Calculated properties

According to r²SCAN+rVV10, Cd2GaAsS2(100) (Cmc21) has a surface formation energy of 0.59 J/m². According to r²SCAN+rVV10, MnAlSi (P4/mmm) (remark: or more) has a largest principal effective mass of holes of 50 m₀. At the HSE level, Cs2WO3(TeO3) (Pnma) shows an average volume per atom of 20.7 Å3/atom. According to r²SCAN+rVV10, RbPrCdS3 (Cmcm) has a formation enthalpy of -1.63 eV atom⁻¹. At the r²SCAN level, Sr18NiTi6Ge2O36 (Fmmm) shows an ε(0) of 40.7. According to r²SCAN+rVV10, SnTe (Pnma) has an average volume per atom of 32.2 Å3/atom. As measured, SnTe (Fm-3m) has a volume of 31.45 Å³/atom (diffraction). According to Boltzmann equation in r²SCAN+rVV10, Na2CuSb (Cmcm) (temperature: 300) has a BTE-calculated mean phonon thermal conductivity κ_ph at 300 K using the r²SCAN functional of 1.52 W/m-K, a smallest eigenvalue of the κ_L tensor at 300 K (r2SCAN-BTE) of 1.35 W/m-K, a lattice thermal conductivity anisotropy ratio κ_max/κ_min at 300 K (BTE, r2SCAN) of 1.36, a mean relative spectral width of the phonon modes at 300 K from Boltzmann transport theory at the r²SCAN level of 6.63 % and a r2SCAN BTE coherent share of κ_lat at 300 K of 8.32 %. At the r²SCAN level, ZnMn2N3 (Immm) shows an average volume per atom of 9.2 Å3/atom. At the r²SCAN level, Ni5Si2B (I4/mcm) shows a dω/dP of the highest-frequency Γ-point mode of 3.06 cm⁻¹ per GPa, a Grüneisen parameter γ of the highest Γ-point mode of 1.23, a pressure slope dν/dP of the highest-wavenumber Raman band of 4.53 cm⁻¹ per GPa, a γ_min for Γ-point modes with ω > 50 cm⁻¹ of 0.82, a hydrostatic bulk modulus of 217 GPa and an ω_max(Γ) without LO-TO splitting of 541 1/cm. At the G₀W₀@r²SCAN (with r²SCAN's spin-orbit coupling added) level, Ca3Al2Ge3O12 garnet shows a calculated E_g^dir (G0W0+SOC) of 6.82 eV and a calculated ΔE_g (direct minus fundamental, SOC-corrected G0W0) of 0.00 eV. According to r²SCAN+rVV10, Bi2BeB2O7 (P-421m) has a compression modulus of 176 GPa. According to r²SCANh, CaGa2O4 (Pna21) has a net magnetization of 0.00 μ_B/atom. At the r²SCAN level, Te9S (P3121) shows a calculated energy gap of 0.73 eV. According to r²SCAN+rVV10, PbYBiZrO6 (P1) has a theoretical density of 7.57 g/cc, an E_compound − E_competing phases of 43 meV per atom and an E_coh of 5.97 eV atom⁻¹. At the r²SCAN level, Li2CuVS4(100) (P-42m) (remark: may be polar) shows a surface formation energy of 0.50 J/m². According to r²SCAN, Mg3Zr4NbN8 (R-3m) has an average volume per atom of 11.3 Å3/atom.